{"formula": "PbNi₄Nb", "sg": "P4/nmm", "xc": "DFT (r2SCAN)", "volume [Å³ per atom]": 15.3}
{"formula": "HfNb2Al2C2", "sg": "P-3m1", "xc": "DFT (r2SCAN)", "volume [Å³ per atom]": 14.4}
{"formula": "AlLi₅F₈", "sg": "P6₃mc", "xc": "DFT (r2SCAN)", "volume [Å³ per atom]": 9.3}
{"formula": "Al3F11", "sg": "I41/amd", "xc": "DFT (r2SCAN)", "volume [Å³ per atom]": 12.1}
{"formula": "AlIr₂Mg", "sg": "Fm-3m", "xc": "DFT (r2SCAN)", "volume [Å³ per atom]": 13.9}
{"formula": "tetragonal NbO₅P", "xc": "DFT (r2SCAN)", "volume [Å³ per atom]": 12.1, "measured": "volume = 11.97 Å³/atom (298 K, diffraction)"}
{"formula": "Bi₃AsTe₃", "sg": "Pm", "xc": "r2SCAN+rVV10", "volume [Å³ per atom]": 33.7}
{"formula": "SnPdCoMn", "sg": "F-43m", "xc": "DFT (r2SCAN)", "volume [Å³ per atom]": 15.2}